Calculated properties

* chalcopyrite LiGaSe2 (110), 6.2-Å-thick slab: HSE06@PBE computed minimum vertical band gap 3.358 eV; vs expt.: bulk LiGaSe2 (I-42d): band gap = 3.3 eV (powder, diffuse reflectance)
* HfVS4 [C2/m], ultrathin sheet, 1-layer: PBEsol magnetic moment per atom 0.17 μB per atom
* GaN, (110)-cut slab, thickness ≈ 8 Å: HSE06@PBE E_vac − E_CBM 3.71 eV
* Sn2SSe3 [P21/m], sheet, 2 layers: PBEsol+D3(BJ) harmonic mean of the directional hole effective masses 0.356 m_0
* 2H-WSe2 [P63/mmc], neutral Se interstitial, +0.5% biaxial (0001) strain, 24-atom supercell, W-rich conditions: PET-OMat-S (machine-learned potential) (remark: doubtful: it includes the strain energy of another functional's geometry) formation enthalpy 4.74 eV
* 2H-SiC [P63mc], N-for-C substitution, biaxial ε_∥ = +1.5% on (0001), doping level 1/18: revTPSS computed largest eigenvalue gap in the neighborhood of the Fermi level 2.365 eV, computed energy gap between occupied and unoccupied states 0.000 eV; vs expt.: undoped SiC (2H, P63mc): band gap = 3.3 eV
* Pb4S2SeTe [R3m], (11-20) surface, 4.4 Å film: BLYP (remark: doubtful: it includes the strain energy of another functional's geometry) γ_surf 0.11 J m⁻²
* CuGaS2 (11-20) [P3m1], 3.7-Å-thick slab: LDA (remark: doubtful: it includes the strain energy of another functional's geometry) γ_surf 0.44 J m⁻²
* half-Heusler LiCdAs [F-43m], (110) surface, 11.2 Å film: PBEsol+D3(BJ) ionization energy 4.25 eV
* Zn4TeSe3 [P-43m], In-for-Zn substitution, site fraction 1/16: r2SCAN highest spin moment of any atom 0.206 μ_B
* Zn2BVAs4 (100) [I-4], 5.3-Å-thick slab: PBEsol ionization energy 4.82 eV
* CdHgBe2S4 (11-20) [P3m1], 7.5-Å-thick slab: PBE0@PBE E_vac − E_CBM 3.33 eV
* fluorite-type PtSn2 [Fm-3m], (111) surface, 3.8 Å film: PBEsol (remark: doubtful: it includes the strain energy of another functional's geometry) γ_surf 0.73 J m⁻²
* fluorite CdF2 (110), 9.4-Å-thick slab: LDA mean NN distance 2.252 Å, slab thickness between the outermost nuclei 7.557 Å, smallest interatomic separation 2.217 Å
* Hf3Ta2WN6 [P-6]: PBE calculated density 13.54 g/cm³, mean NN distance 2.138 Å, lattice parameter a 5.278 Å, c-axis length 5.922 Å, average distance between W and its 6 nearest neighbours 2.146 Å, average distance between Ta and its 6 nearest neighbours 2.189 Å
* Y2ScIn3N6 [Pm]: PBE harmonic mean of the directional hole effective masses 0.681 m_0, excess enthalpy over a mechanical mixture of Cmcm YSc2N3 and Cmcm YIn2N3 14.45 meV/atom
* beta-Ge3N4 (0001) [P63/m], 7.7-Å-thick slab: PBE E_vac − E_CBM 5.06 eV
* Ru3Pd [Pm-3m]: PBEsol calculated density 12.50 g/cm³, mean NN distance 2.680 Å, lattice parameter a 3.790 Å, average distance between Pd and its 12 nearest neighbours 2.680 Å, average distance between Ru and its 12 nearest neighbours 2.680 Å
* BaPtSi3 [I4mm]: PBE mean density of states in a window of roughly ±0.4 eV centred on E_F 0.305 states/eV per atom
* Sb4Se3Te3 [C2/m]: PET-OMAD-S (machine-learned potential) shear modulus (VRH average) 16.51 GPa, Young's modulus (Voigt–Reuss–Hill average) 42.26 GPa, Poisson's ratio (Voigt–Reuss–Hill average) 0.280, polycrystalline P-wave velocity 2.933 km/s, S-wave velocity of the polycrystalline material 1.621 km/s, Debye temperature from elastic constants 174.5 K
* WMo3Te8 [P-6m2]: rVV10 lattice parameter a 3.598 Å, c-axis length 28.47 Å
* NbSiC2 [R3m], (11-20) surface, 9.6 Å film: r2SCAN mean density of states in a window of roughly ±0.2 eV centred on E_F 0.282 states/eV per atom
* ScZnInO4 [R3m], neutral Zn antisite on the In site, 28-atom supercell: LDA average outward displacement of the defect's nearest neighbors -0.038 Å, largest displacement of a host atom 0.079 Å
* NiAl2O4 [Fd-3m]: RPBE highest spin moment of any atom 1.602 μ_B
* Sc4Sb3AsSe8Te4 [R3m]: PBE+D3(BJ) formation energy from the elements -0.79 eV/atom
* Au3Cd2 (001) [C2/m], 14.2-Å-thick slab: PBEsol γ_surf 0.94 J m⁻²
* ScCoTeSe (11-20) [P3m1], 5.5-Å-thick slab: LDA γ_surf 1.06 J m⁻²
* HgSbSeS2, ultrathin sheet: GLLB-SC average electron effective mass 0.40 m_0
* Nb2CO (11-20) [P-6m2], 7.5-Å-thick slab: PBE work function 4.01 eV
* Sr2TiNbO6 [I4/m]: SevenNet-l3i5 (machine-learned potential) volume per atom 12.9 Å^3/atom
* MgS, (001)-cut slab, thickness ≈ 10 Å: PBE E_vac − E_CBM 2.70 eV
* VWSi4 (110) [C2/m], 5.9-Å-thick slab: r2SCAN mean NN distance 2.486 Å, slab thickness between the outermost nuclei 4.618 Å, smallest interatomic separation 2.459 Å